Formula & Symmetry & Case & measured & Functional & Result \\
\hline
Ag$_2$Cu$_2$Al & R3m, rhombohedral & uniaxially strained by +3.6% along [0001], zero transverse strain & - & GGA-PBEsol & mean nearest-neighbour distance 2.639 Å; minimum first-shell coordination distance d$_{min}$ of Al 2.588 Å; first-shell Al bond distance (max.) 2.841 Å \\
Hf$_2$NbMoN$_4$ & P3m1, trigonal & - & - & PET-OMat-S (machine-learned potential) & lowest zone-center optical phonon frequency (negative if imaginary) 79.71 cm⁻¹ \\
Ag$_3$Au$_3$Sn$_2$ & Pm, monoclinic & - & - & r²SCAN & electronic DOS in a window of about ±0.2 eV centered on the Fermi energy 0.261 states/eV per atom \\
cubic perovskite CaSnO3 & Pm-3m & - & volume = 10.97 Å³/atom (diffraction) & optB88-vdW & cell volume per atom 14 Å^3/atom \\
BaCaTi$_2$O$_6$ & P4/mmm, tetragonal & uniaxially strained by -0.8% along [110] & - & GGA-PBE & electron effective mass m* 0.59 m₀ \\
Ti$_2$Pd$_3$AlI$_2$ & I$\bar{4}$m2, tetragonal & - & - & LDA & cell volume per atom 20 Å^3/atom \\
Sb2Se2Te & - & sheet & - & LDA & theoretical energy gap 0.6 eV \\
In$_4$AlBAs$_6$ & P3m1, trigonal & - & - & PET-OMAD-S (machine-learned potential) & formation energy per atom 0.0 eV per atom \\
Li$_4$Au$_2$GaPb & R3m, rhombohedral & (10$\bar{1}$0) plane strained biaxially by -3% & - & PW91 & electronic DOS in a window of about ±0.2 eV centered on the Fermi energy 0.286 states/eV per atom \\
SnSSe & P2/m, monoclinic & uniaxially strained by +3% along [001] & SnSSe (alloy, P-3m1): band gap = 1.59 eV (nanostructure, diffuse reflectance) & LDA & theoretical energy gap 0.4 eV \\
ZrNb$_5$ & P2/m, monoclinic & - & - & PBE+SOC & electronic DOS in a window of about ±0.2 eV centered on the Fermi energy 1.501 states/eV per atom \\
Cs$_2$Tl$_2$BrCl$_5$ & I4mm, tetragonal & uniaxially strained by -3.6% along [100] & - & GGA-PBEsol & energy difference ΔE with respect to the unstrained lattice 1.944 meV/atom; stress along the uniaxial loading direction (positive for tension) -0.433 GPa \\